PET-MAD-S 1.6 (machine-learned potential) gives BaAlSiF in #129 (remark: without LO-TO splitting) a highest zone-center phonon of 402 cm-1.

HSE06 predicts that Sn2TiTe2Se4 in #12 (-1% biaxial strain parallel to (001)) has a density of states within about 0.2 eV of the Fermi level of 0.140 states/eV per atom.

PBEsol predicts that Au2In in #12 has a formation energy of -0.1 eV/atom.

PBEsol predicts that ScU3Cu8Si8 in #107 (+1.5% biaxial strain parallel to (001)) has a density of states within about 0.4 eV of the Fermi level of 1.103 states/eV per atom, a spin polarisation near the Fermi level of 64.50 %, a largest spin moment on one atom of 1.853 μB, an energy relative to the unstrained cell of 2.505 meV/atom and a mean in-plane stress, positive in tension of 1.986 GPa.

HSE03 gives CdHgZn3Se5 in #44 a calculated band gap of 1.3 eV.

r2SCAN predicts that Ba2SrFeO6 in I4/m has a density of states within about 0.2 eV of the Fermi level of 0.453 states/eV per atom, a spin polarisation near the Fermi level of -99.97 % and a largest spin moment on one atom of 2.495 μB.

optPBE-vdW gives Ba2FeH6 in #225 a hole mass (harmonic mean over directions) of 7.286 m_e and a median energy of the optical transitions of 6.588 eV.

PBEsol predicts that La2WO6 in #31 has a volume of 15 Å³/atom. As measured, La2WO6 (Pmn21) has a volume of 15.04 Å³/atom (298 K, diffraction).

r2SCAN+SOC predicts that Ti3Mo2Cu in #123 has a volume of 15 Å³/atom.

HSE06 predicts that Y5TiZn6 in #71 (remark: doubtful: it includes the strain energy of another functional's geometry) has a formation energy of -0.3 eV/atom.

HSE06 gives AlB2-type MnB2 in #191 (under +2.25% shear between [1-100] and [0001]) a calculated band gap of 0.0 eV. As measured, unstrained MnB2 (P6/mmm) has a band gap of 0 eV (a metal, no gap).

MACE-MPA-0 (machine-learned potential) gives Sr2Ag2Bi2Se3S3 in #6 a volume of 27 Å³/atom.

B3LYP gives Sc2InGaO6 in R3 (R3 order with 67% unlike pairs) a calculated band gap of 5.5 eV.

HSE06 predicts that La4Y2Ge3Se3 in C2/m has a calculated band gap of 0.0 eV.

HISS predicts that C48H26N20 in #2 (3 GPa) (remark: doubtful: the gap is so narrow that the bands may be crossed or inverted) has a calculated smallest direct gap of 0.228 eV.

r2SCAN gives TiCoPtZn in #216 (in the unit cell of TiCoNiZn) a magnetic moment of 0.3 μB/atom.